Lattice constant a, by material and method

Tm2V2O7 (Fd-3m): calculated: PBE+U 10.03 Å | expt.: 9.957 Å (cubic); 9.973 Å (neutron diffraction)
MnFeCoAl (F-43m): calculated: DFT (PBEsol) 5.613 Å | expt.: 5.79 Å (powder XRD)
1T-VS2 (P-3m1): calculated: r2SCAN+rVV10 3.256 Å; r2SCAN+D3(BJ) 3.246 Å; rVV10 3.244 Å | expt.: 3.23 Å
KNiAsO4 (R-3): calculated: PBE+U 5.064 Å | expt.: 4.972 Å; 4.986 Å (neutron powder diffraction)
L12 YPt3 (Pm-3m): calculated: PBE0 4.088 Å; DFT (PBEsol) 4.062 Å; r2SCAN meta-GGA 4.099 Å | expt.: 4.075 Å (ordered Cu3Au type); 4.076 Å; 4.069 Å (diffraction)
perovskite SrTaNO2: calculated: DFT (PBEsol) 5.595 Å | expt.: 5.702 Å (tetragonal perovskite); 5.703 Å (tetragonal perovskite, powder, X-ray Rietveld refinement)
L21 VCo2Al: calculated: r2SCAN meta-GGA 5.72 Å; DFT (PBEsol) 5.685 Å | expt.: 5.77 Å (L2_1/B2, partial B2 disorder)
B2 GdAl (Pm-3m): calculated: DFT (PBEsol) 3.582 Å | expt.: 3.721 Å (CsCl type, X-ray diffraction)
HfFeGe (P-62m): calculated: DFT (PBEsol) 6.438 Å; DFT (PBE) 6.682 Å | expt.: 6.558 Å (ZrNiAl type, X-ray diffraction); 6.56 Å (single crystal, single-crystal X-ray diffraction)
hexagonal perovskite RbCoCl3: calculated: HSE06 hybrid DFT 7.127 Å | expt.: 6.93 Å (1.5 K, neutron powder diffraction); 7 Å (297 K, neutron powder diffraction); 6.999 Å (hexagonal, CsNiCl3 type, single crystal, single-crystal X-ray diffraction)
η-TiNi3 (P63/mmc): calculated: HSE06 hybrid DFT 5.037 Å; DFT (PBE) 5.107 Å; r2SCAN meta-GGA 5.056 Å | expt.: 5.106 Å (eta, hexagonal); 5.093 Å (DO24); 5.11 Å (DO24)
NaZnAs (F-43m): calculated: r2SCAN meta-GGA 6.253 Å | expt.: 5.912 Å (cubic fluorite-like)
G-phase Ta6Co16Si7: calculated: DFT (PBE) 11.16 Å | expt.: 11.198 Å (Mg6Cu16Si7 type); 11.222 Å (Th6Mn23 type (G phase))
SrPtSb (P-6m2): calculated: r2SCAN meta-GGA 4.532 Å; DFT (PBEsol) 4.511 Å | expt.: 4.504 Å (ordered AlB2 type)
SmSF (P4/nmm): calculated: DFT (PBEsol) 3.853 Å | expt.: 3.876 Å (powder X-ray diffraction); 3.872 Å (diffraction); 3.884 Å (single crystal, 293 K, single-crystal X-ray diffraction)
GdAg2 (I4/mmm): calculated: HSE06 hybrid DFT 3.78 Å; DFT-LDA 3.646 Å; DFT (PBE) 3.781 Å | expt.: 3.728 Å (MoSi2 type, X-ray diffraction)